Calculated properties

DD-r2SCANH gives Al2 O4 Sr1 (Pnma, #62) (at 5 GPa) a calculated smallest direct gap of 7.838 eV. Measurements on Al2 O4 Sr1 (P21) at ambient pressure find a band gap of 6.5 eV.
HSE predicts that Cd2 S3 Te1 Zn2 (Cm, #8) has a calculated smallest direct gap of 1.274 eV.
r2SCAN0 predicts that Ag4 S5 Se3 Si2 Zn2 (P1, #1) has a calculated smallest direct gap of 3.634 eV.
PBEsol+U predicts that ordered Mg0.6Zn0.4O (C2/m, #12) has a calculated smallest direct gap of 3.353 eV.
HSE gives LiZn2GaS4 (I-42m) a calculated smallest direct gap of 3.714 eV and a direction-averaged hole mass mh (harmonic mean) of 0.583 m_0.
HSE gives Au4 Br3 Cl1 Se4 (P1, #1) a calculated smallest direct gap of 1.327 eV.
mTASK gives NaNO3 (Pmmn) a calculated smallest direct gap of 4.915 eV.
HSE12s gives cuprite (Cu2O) (+2.25% uniaxial strain along [111], other dimensions held) a calculated smallest direct gap of 2.205 eV. Experimentally, unstrained Cu2O (Pn-3m) has a band gap of 2.2 eV (direct).
HSE gives Pb1 Te1 (P63/mmc, #194) (+2.4% biaxial strain in the (11-20) plane) a calculated smallest direct gap of 0.656 eV. Measurements on unstrained Pb1 Te1 (rocksalt, Fm-3m) find a smallest direct gap of 0.32 eV (300 K, direct).
DD-r2SCANH gives O2 Zn1 (Pa-3, #205) (+0.5% biaxial strain in the (110) plane) a calculated smallest direct gap of 5.863 eV.
DD-RSH-CAM gives Ca1 S3 (Aea2, #41) a calculated smallest direct gap of 2.395 eV.
HSE gives Ga2 O4 Sr1 (P21, #4) (on the lattice of SrAl2O4) a calculated smallest direct gap of 4.973 eV.
r²SCAN predicts that As4 Ga3 In4 P3 (R3m, #160) has a calculated smallest direct gap of 0.335 eV.
mBJ predicts that CdPbF6 (R-3) has a calculated smallest direct gap of 4.773 eV.
B3PW91 predicts that CdSiPAs (I212121) has a calculated smallest direct gap of 2.269 eV.
HSE predicts that Ba1 O8 P2 Si1 (C2/m, #12) (at 6 GPa) has a calculated smallest direct gap of 7.805 eV.